Computed values

At the r2SCAN level, a (110)-oriented surface of Zn$_8$Ta in I4/mmm (11.6 Å thick layer) shows a nearest-neighbor distance averaged over all atoms of 2.654 angstrom, a film thickness (nucleus to nucleus) of 9.833 angstrom and a shortest interatomic distance d$_{min}$ of 2.613 angstrom.
According to PBEsol, the (010) surface of Ga2SeTe2 in Cc (14.0 Å film) has a calculated E$_{gap}$ of 0.78 eV. In experiments on bulk Ga2SeTe2 (defect zincblende with ordered vacancy planes, F-43m), the band gap is 1.22 eV (optical transmission and reflectance).
According to PBEsol, a (11-20) film of RhCo3Pt (about 8 Å thick, with Cu for the outermost Rh) has a nearest-neighbor distance averaged over all atoms of 2.397 angstrom, a separation of the outermost nuclei along the surface normal of 6.729 angstrom and a shortest interatomic distance between a substituted site and the remainder of the film of 2.537 angstrom.
According to r2SCAN, WYO$_4$ in Cmmm has a cell volume per atom of 13.0 Å³ per atom.
At the PBEsol level, Al$_4$GaInCdLa in P4mm shows a cell volume per atom of 21.5 Å³ per atom.
According to PET-OMat-S (machine-learned potential), a (001)-oriented surface of TaTiGe in I4/mmm (14.1 Å thick layer) has a surface energy σ of 1.20 J/m2.
At the PET-OMat-S (machine-learned potential) level, IrCo$_2$Fe$_{13}$ in P4/mmm shows a ΔE$_f$ of -0.03 eV/atom.
According to HSE06, a substitutional Hg impurity at the Na site (Hg$_{\mathrm{Na}}$) in Be$_4$NaAs$_3$ in P4/mmm (1-in-8 replacement) has a substitutional energy of 2.19 eV.